Simulation summary

crystal  space group  experiment  functional  birefringence  index of refraction (n)
ZnHf2O5  Cmcm  -  HSE06, of the electrons alone, at long wavelengths  0.039  1.908
magnesium indium oxide  Imma, no. 74  -  r²SCAN, of the electrons alone, at long wavelengths  0.033  1.993
Sr$_2$P$_6$O$_{17}$  P2$_1$, no. 4  -  r²SCAN, of the electrons alone, at long wavelengths  0.008  1.586
Cu2B2Se3S  C2  -  r²SCANh, of the electrons alone, at long wavelengths  0.071  2.805
K3Ca2SbO6  C2/m  -  r²SCAN0, of the electrons alone, at long wavelengths  0.049  1.705
ferroelectric lithium tantalate  R3c, no. 161  size of the birefringence = 0.002 (stoichiometric, negative sign), refractive index = 2.18 (at 633 nm, zero field)  HSE06, of the electrons alone, at long wavelengths  0.004  2.079
rhombohedral bismuth ferrite  R3c, no. 161  size of the birefringence = 0.34 (at 550 nm, optically negative, 297 K, retardation measured on an oblique cut); BiFeO3 (R3c): refractive index = 2.6 (film, at 635 nm, approximate, on quartz, grown at 700 °C, transmission)  HSE06, on the structure from r²SCAN+U, of the electrons alone, at long wavelengths  0.123  2.513
LLF  I4$_1$/a, no. 88  refractive index = 1.46 (single crystal, at 1000 nm, in the basal plane)  r²SCAN0, of the electrons alone, at long wavelengths  0.024  1.471
Mg2TaN3  Cmc21  -  r²SCAN, of the electrons alone, at long wavelengths  0.083  2.211
rubidium praseodymium oxide RbPrO$_2$  R-3m, no. 166  -  r²SCANh, of the electrons alone, at long wavelengths  0.141  1.859
zinc-blende GaAs  F-43m  refractive index = 3.6 (zincblende, single crystal, n0)  HSEsol, of the electrons alone, at long wavelengths  0.000  3.292
cadmium cyanamide  R-3m, no. 166  -  r²SCAN, of the electrons alone, at long wavelengths  0.648  2.035
Sc3AlO6  R-3  -  r²SCAN0, of the electrons alone, at long wavelengths  0.014  1.895
ScSbSe3  R3m  -  r²SCAN, of the electrons alone, at long wavelengths  0.732  3.483
titanium tin oxide TiSn$_7$O$_{16}$  Immm, no. 71  -  HSE06, of the electrons alone, at long wavelengths  0.122  2.025
ferroelectric lithium niobate  R3c, no. 161  size of the birefringence = 0.0919 (single crystal, at 600 nm), refractive index = 2.2 (at 1060 nm, 298 K)  HSE06, of the electrons alone, at long wavelengths  0.065  2.126
ordered MgTe$_{0.5}$Se$_{0.5}$  R3m, no. 160  -  r²SCAN, of the electrons alone, at long wavelengths  0.005  2.161
CaLaFeTaO$_6$  Pc, no. 7  -  HSE06, on the structure from r²SCAN+U, of the electrons alone, at long wavelengths  0.025  2.082
Mg$_3$Se$_2$S  Cmc2$_1$, no. 36  -  HSE06, of the electrons alone, at long wavelengths  0.029  2.013
strontium zinc oxide SrZn$_2$O$_3$  Cmc2$_1$, no. 36  -  r²SCANh, of the electrons alone, at long wavelengths  0.024  1.883
yttrium indium oxide Y$_3$In$_5$O$_{12}$  Ia-3d, no. 230  -  r²SCANh, of the electrons alone, at long wavelengths  0.000  1.988
zinc aluminate spinel  Fd-3m, no. 227  refractive index = 1.8 (gahnite, at 589 nm)  r²SCAN, of the electrons alone, at long wavelengths  0.000  1.795
ordered W$_{0.5}$Mo$_{0.5}$O$_2$  Cmmm, no. 65  -  HSE06, on the structure from r²SCAN+U, of the electrons alone, at long wavelengths  0.549  2.761
barium bismuth niobium oxide Ba$_2$BiNbO$_6$  R-3, no. 148  -  r²SCANh, of the electrons alone, at long wavelengths  0.017  2.275
Bi2CuFeO6  R3  -  HSE06, on the structure from r²SCAN+U, of the electrons alone, at long wavelengths  0.122  3.046
Sr2CoGe2O7  P-421m  -  HSE06, on the structure from r²SCAN+U, of the electrons alone, at long wavelengths  0.013  1.726
BaTi4O9  Pmmn  refractive index = 2.41 (orthorhombic, at 589 nm, middle principal value)  r²SCANh, of the electrons alone, at long wavelengths  0.063  2.209
sodium vanadium oxide NaV$_2$O$_4$  C2/c, no. 15  -  HSE06, on the structure from r²SCAN+U, of the electrons alone, at long wavelengths  2.299  3.168
CrTaO4  I41md  -  HSE06, on the structure from r²SCAN+rVV10, of the electrons alone, at long wavelengths  0.106  2.226
gallium aluminum nitride GaAl$_2$N$_3$  Cm, no. 8  GaAl2N3 (alloy, P63mc): refractive index = 2.176 (film, in the basal plane, prism coupling at 632.8 nm)  r²SCAN, of the electrons alone, at long wavelengths  0.039  2.136
Na$_2$ZnGeO$_4$  Pc, no. 7  -  r²SCANh, of the electrons alone, at long wavelengths  0.023  1.662
alpha-zinc pyrovanadate  -  -  r²SCAN, of the electrons alone, at long wavelengths  0.058  2.037